When the (11-20) surface plane of Al1 As2 In2 P1 (space group P3m1) (slab thickness = 4.2 Å) is calculated with DFT-PBE, the electron affinity is 3.59 eV.

When the (010) surface plane of m-ZrO2 (slab thickness = 10.4 Å) is calculated with DFT-PBE (remark: doubtful: the cell's symmetry or starting geometry may have kept it from a lower structure), the electron affinity is 1.61 eV. In experiments on ZrO2 (phase not stated), the electron affinity is 2.07 eV.

We ran HSE06@PBE on the (100) surface plane of Cs1 O2 Rb1 (space group Imm2) (slab thickness = 6.3 Å) and found that its electron affinity is 1.11 eV.

When the (0001) surface plane of β-Si3N4 (slab thickness = 5.8 Å) is calculated with PBEsol+D3(BJ), the electron affinity is 3.98 eV. In experiments on Si3N4 (amorphous), the electron affinity is 2.1 eV.

When the (11-20) surface plane of Al1 In2 P3 (space group P3m1) (slab thickness = 8.1 Å) is calculated with HSE06@PBE, the electron affinity is 3.79 eV.

We ran HSE06@PBE on the (10-10) surface plane of cinnabar-type CdTe (slab thickness = 13.1 Å) and found that its electron affinity is 3.66 eV. As measured, CdTe (F-43m) has an electron affinity of 4.28 eV.

We ran PW91 on the (11-20) surface plane of wurtzite InN (slab thickness = 3.5 Å) and found that its electron affinity is 4.30 eV. Experimentally, InN (P63mc) has an electron affinity of 5.8 eV.

We ran AM05 on a 2D sheet of Ge2 S5 Sc2 (space group P-3m1) (2-layer) and found that its electron affinity is 4.98 eV.